Simulation summary

Within revTPSS, LaNiC2 (Amm2) is found to have an energy of formation of -0.29 eV per atom.
cubic perovskite CsCaCl3 (Pm-3m) was studied in optB86b-vdW, where its energy of formation equals -2.54 eV per atom.
Cl1 F6 Na3 Sn2 (R3̄c, no. 167) was studied in r²SCANh, where its energy of formation equals -2.59 eV per atom.
Within r²SCAN, Cr₂GeC MAX phase is found to have an energy of formation of -0.05 eV per atom.
Within vdW-DF2, In4 P6 S18 (P2₁/c, no. 14) is found to have an energy of formation of -0.36 eV per atom.
chalcopyrite CuAlS₂ was studied in GGA-PBE, where its energy of formation equals -0.82 eV per atom.
When NaClO3 (P213) is measured, the formation enthalpy is -365.8 kJ/mol, or -0.7583 eV/atom (298 K). NaClO3 (P213) was studied in B3LYP, where its energy of formation equals -0.60 eV per atom.
As measured, V5O9 (P-1) has a formation enthalpy of -2.512 eV/atom (powder, 298.15 K, combustion calorimetry). Magnéli phase V₅O₉ was studied in optB88-vdW, where its energy of formation equals -2.62 eV per atom.
Measurements on ICl (P21/c) find a formation enthalpy of -8.4 kcal/mol (298 K). ICl (P21/c) was studied in r²SCAN, where its energy of formation equals -0.20 eV per atom.
Within HSEsol, Ga1 Hf1 Ni2 (Fm3̄m, no. 225) is found to have an energy of formation of -0.62 eV per atom.
In experiments on VCl2 (P-3m1), the formation enthalpy is -452 kJ/mol (298 K). Within LDA, CdI2-type VCl2 (P-3m1) is found to have an energy of formation of -1.31 eV per atom.
Ce1 Rh3 (Pm3̄m, no. 221) was studied in PBE0, where its energy of formation equals -0.73 eV per atom.